DFT results

Within r2SCAN, quasi-harmonic to first order, CaMg15O16 (Cmmm) is found to have a mean linear thermal expansion coefficient at 300 K from r2SCAN of 11.3 ×10⁻⁶ K⁻¹, a linear thermal expansivity α averaged from 300 K to 1000 K using the r2SCAN meta-GGA of 13.5 ×10⁻⁶ K⁻¹, a r2SCAN Grüneisen parameter γ at 300 K of 1.63 and a thermal pressure coefficient αK_T at 300 K calculated with r²SCAN of 5.25 MPa/K.

CaSc₂O₄ (calcium scandium oxide) (No. 227) was studied in r2SCAN, quasi-harmonic to first order, where its mean linear thermal expansion coefficient at 300 K from r2SCAN equals 7.1 ×10⁻⁶ K⁻¹, its linear thermal expansivity α averaged from 300 K to 1000 K using the r2SCAN meta-GGA equals 8.6 ×10⁻⁶ K⁻¹, its r2SCAN Grüneisen parameter γ at 300 K equals 1.26 and its thermal pressure coefficient αK_T at 300 K calculated with r²SCAN equals 3.04 MPa/K.

Within r2SCAN, quasi-harmonic to first order, LiGaO₂ (lithium gallium oxide) (No. 122) is found to have a mean linear thermal expansion coefficient at 300 K from r2SCAN of 9.0 ×10⁻⁶ K⁻¹, a linear thermal expansivity α averaged from 300 K to 1000 K using the r2SCAN meta-GGA of 11.9 ×10⁻⁶ K⁻¹, a r2SCAN Grüneisen parameter γ at 300 K of 0.90 and a thermal pressure coefficient αK_T at 300 K calculated with r²SCAN of 2.48 MPa/K. In experiments on LiGaO2 (Pna21), the linear thermal expansion coefficient is 13.6 10⁻⁶/K (along c, 293 to 1423 K, high-temperature X-ray powder diffraction).

NbMnCo₂ intermetallic (No. 225) was studied in r2SCAN, quasi-harmonic to first order, where its mean linear thermal expansion coefficient at 300 K from r2SCAN equals 7.7 ×10⁻⁶ K⁻¹, its linear thermal expansivity α averaged from 300 K to 1000 K using the r2SCAN meta-GGA equals 8.1 ×10⁻⁶ K⁻¹, its r2SCAN Grüneisen parameter γ at 300 K equals 1.46 and its thermal pressure coefficient αK_T at 300 K calculated with r²SCAN equals 4.25 MPa/K.